DFT results

DFT (PBE) predicts that CaH2 in Fm-3m has an average volume per atom of 13.3 A^3/atom. Measurements on CaH2 (Pnma) find a volume of 12.23 Å³/atom (293 K, diffraction).
DFT (PBEsol) predicts that ZrTi6PtSi8 in Pm (+1.5% uniaxial strain parallel to [001]) has an average volume per atom of 14.9 A^3/atom.
DFT (PBEsol) gives CoPdNiSi6 in Imm2 (-1.6% uniaxial strain along [010]) an average volume per atom of 13.6 A^3/atom.
DFT (PBE) predicts that Sr2HfZrO6 in P21/c has an average volume per atom of 14.0 A^3/atom.
DFT-LDA predicts that V3Mn3Sn2 in Pm (under 7.5 GPa pressure) (remark: doubtful) has an average volume per atom of 13.1 A^3/atom.
DFT (PBEsol) gives PbSiCSn in Pmn21 an average volume per atom of 19.9 A^3/atom.
PBE+D3(BJ) predicts that CdZnTe2 in P-4m2 ((110) biaxial strain, ε = +1.2%) has an average volume per atom of 31.6 A^3/atom.
DFT (PBE) predicts that Al3BN4 in Pm has an average volume per atom of 9.4 A^3/atom.
DFT (PBEsol) gives cubic SrSnO3 in Pm-3m (under 2.5 GPa pressure) an average volume per atom of 13.2 A^3/atom. In the lab, SrSnO3 (Pnma) at ambient pressure shows a volume of 13.07 Å³/atom (diffraction).
PBE+D3(BJ) predicts that Zr2S3Te in P3m1 (+3% biaxial strain in the (0001) plane) has an average volume per atom of 24.0 A^3/atom.
DFT-LDA gives hexagonal ZnTe in P63mc an average volume per atom of 26.6 A^3/atom. When it is measured, the volume is 27.59 Å³/atom (diffraction).
MACE-MPA-0 (machine-learned potential) predicts that CdB2CSi in Ima2 (under 9 GPa pressure) has an average volume per atom of 12.4 A^3/atom.
DFT (PBE) gives PbSnPBi in R3m an average volume per atom of 34.7 A^3/atom.
DFT (PBE) predicts that MnFeNi in Cm (+0.75% uniaxial strain parallel to [010]) has an average volume per atom of 11.1 A^3/atom.
PBE+D3(BJ) predicts that ZrPtS4 in P3m1 has an average volume per atom of 20.4 A^3/atom.
AM05 gives Be2SnSiN4 in I-4 an average volume per atom of 9.6 A^3/atom.
rSCAN gives Cu2ScGaO4 in P-3m1 an average volume per atom of 11.8 A^3/atom.
DFT (PBE) predicts that CdZn3S2Se2 in P3m1 ((0001) biaxial strain, ε = -1.2%) has an average volume per atom of 22.9 A^3/atom.
DFT (PBEsol) predicts that Ti2Ta2VN5 in I4mm has an average volume per atom of 9.7 A^3/atom.
MACE-MPA-0+D3(BJ) (machine-learned potential) predicts that ZnSnO3 in C2/m (+3.6% uniaxial strain parallel to [010]) has an average volume per atom of 12.6 A^3/atom.
r2SCAN meta-GGA predicts that HfVMnOs in F-43m has an average volume per atom of 14.5 A^3/atom.
DFT (PBEsol) predicts that In2AlSb2As in P3m1 has an average volume per atom of 30.7 A^3/atom.
DFT (PBE) gives Ga3AsSb2 in P3m1 an average volume per atom of 27.9 A^3/atom.
PET-OMAD-S (machine-learned potential) gives Ni6GeSi2 in P-6 (under 9 GPa pressure) an average volume per atom of 10.5 A^3/atom.